DFT results

compound & symmetry & system & method & result & experimental value \\
\hline
tetragonal FeSbO₄ & I4₁md, #109 & - & TPSS & net magnetic moment 0.50 μB per atom & - \\
TiS & P-6m2 & - & LDA & volume 14.0 Å³ per atom & TiS (R-3m): volume = 14.86 Å³/atom (diffraction) \\
orthorhombic Zn₄SSe₂Te & Pmm2, #25 & under 1 GPa & Stillinger-Weber (force field) & volume 23.3 Å³ per atom & - \\
monoclinic K₄CuAgSbBi & Cm, #8 & +1.5% axial strain in the [001] direction & HSE06 & theoretical band gap 1.52 eV & - \\